LDA gives NaMoO3 (space group R-3c, No. 167) (+0.5% (0001) biaxial strain) a N(E) within ~0.2 eV of EF of 0.213 states/eV per atom, an elastic strain energy of 0.459 meV/atom and an average of the two in-plane principal stresses (tension taken as positive) of 1.281 GPa.
EAM (force field) predicts that 2H-silver (-1.2% (0001) biaxial strain) has an average volume per atom of 16.9 A^3/atom. When unstrained Ag (P63/mmc) is measured, the volume is 17.81 Å³/atom (diffraction).
PBE gives KLaSn2O6 (space group P4/mmm, No. 123) (remark: doubtful: it includes the strain energy of another functional's geometry) a formation enthalpy of -2.05 eV per atom.
SevenNet-l3i5 (machine-learned potential) predicts that Ga6P2As3Sb (space group Cm, No. 8) has an average volume per atom of 23.6 A^3/atom.
PET-OMat-S (machine-learned potential) gives NbVN2 (space group Pmm2, No. 25) a lowest zone-center optical phonon frequency (negative if imaginary) of 263.4 cm^-1.
PBE gives Ta2Co3Ge (space group P63/mmc, No. 194) a magnetic moment of 0.00 μB/atom.
MACE-MPA-0 (machine-learned potential) gives RbYOTe (space group Pmm2, No. 25) a lowest zone-center optical phonon frequency (negative if imaginary) of 24.43 cm^-1.
LDA predicts that ScGa2BP4 (space group Pm, No. 6) has an average electron effective mass of 0.45 m_0.
PET-OMat-S (machine-learned potential) gives In3Al2GaP3As3 (space group Cm, No. 8) (-3% strain along [001], no Poisson relaxation) an elastic strain energy of 8.416 meV/atom and a uniaxial stress σ (positive in tension) of -3.647 GPa.
PBEsol gives VMo3P4 (space group Pmm2) a N(E) within ~0.2 eV of EF of 0.554 states/eV per atom.
PBE predicts that Sc2Co7B3 (space group P6/mmm) has a largest atomic spin magnetic moment of 1.600 Bohr magnetons.
SevenNet-l3i5 (machine-learned potential) gives ScGa2AlO6 (space group R3, No. 146) (under +1.5% shear between [0001] and [11-20]) an elastic strain energy of 0.546 meV/atom and a shearing stress of 1.134 GPa.
PBE predicts that CoNiAl (space group Cm) (+2% biaxial strain in the (001) plane) has a cell length a of 12.60 Å, a lattice constant b of 2.840 Å, a c-axis length of 4.007 Å, a ρ of 6.726 g/cm3, an average nearest-neighbour interatomic distance of 2.444 Å and a shortest Co–neighbor distance in the first coordination shell of 2.434 Å.
HSE06@PBE gives ordered AlP0.5As0.5 (space group R3m, No. 160) (+0.75% (0001) biaxial strain) a calculated VBM–CBM gap of 2.15 eV.
MEAM (force field) predicts that MnFe2 (space group Fmmm, No. 69) (-4.5% (001) biaxial strain) has an elastic strain energy of 56.18 meV/atom and an average of the two in-plane principal stresses (tension taken as positive) of -18.33 GPa.
PBE gives VO2 (space group I41/amd) (at 3 GPa) a cell length a of 3.761 Å, a c-axis length of 9.183 Å, a ρ of 4.242 g/cm3, an average nearest-neighbour interatomic distance of 1.916 Å and a V-site bond length averaged over the 6 nearest neighbours of 1.920 Å. In experiments on VO2 (P21/c) at ambient pressure, the density is 4.68 g/cm³.
MACE-MPA-0+D3(BJ) (machine-learned potential) predicts that ordered BaSe0.5S0.5 (space group P4/mmm, No. 123) (+3.6% (001) biaxial strain) has a lowest zone-center optical phonon frequency (negative if imaginary) of 53.10 cm^-1.
PBE+U predicts that AgFeNbO4 (space group P4122, No. 91) has a formation enthalpy of -1.97 eV per atom.
vdW-DF predicts that rock-salt LiCl (space group Fm-3m) has an average volume per atom of 18.1 A^3/atom. In experiments on it, the volume is 17.00 Å³/atom (diffraction).
PBEsol predicts that Sn6O (space group P-31m, No. 162) has a N(E) within ~0.2 eV of EF of 0.542 states/eV per atom, a C11 of 52.36 GPa, a C12 of 56.45 GPa, a C13 of 53.78 GPa, a C33 of 64.30 GPa and a C44 of -0.36 GPa.
SevenNet-0 (machine-learned potential) predicts that a two-dimensional structure of WReS4 (uniaxially strained in-plane by +2%, normal to a shortest lattice vector, remaining dimensions unchanged) has an elastic strain energy of 3.293 meV/atom and a 2D uniaxial stress σ (positive in tension) of 1.793 N/m.
PBEsol gives CuGa5Se8 (space group F-43m, No. 216) (constrained to the CuAl5Se8 lattice) a N(E) within ~0.4 eV of EF of 0.218 states/eV per atom.
PBEsol predicts that ordered In0.2Ga0.8As (space group I-4, No. 82) has a formation enthalpy of -0.29 eV per atom.
PET-OMAD-S (machine-learned potential) predicts that ferroelectric lithium tantalate (space group R3c, No. 161) (-2.4% (11-20) biaxial strain) has an elastic strain energy of 11.55 meV/atom and an average of the two in-plane principal stresses (tension taken as positive) of -7.543 GPa.